TaTe2 in R-3m, +1.5% uniaxial strain along [11-20] by DFT-LDA → volume per atom 25.9 A^3/atom [observed: unstrained TaTe2 (C2/m): volume = 26.32 Å³/atom (diffraction)]
TaNbO₅ in Pmn2₁ by GGA-PBEsol → volume per atom 13.8 A^3/atom
hcp Co in P6₃/mmc by MEAM (force field) → volume per atom 11.1 A^3/atom [observed: volume = 11.07 Å³/atom (diffraction)]
In₂GaSb₃ in P3m1, -3% uniaxial strain along [0001] by GGA-PBEsol → volume per atom 32.1 A^3/atom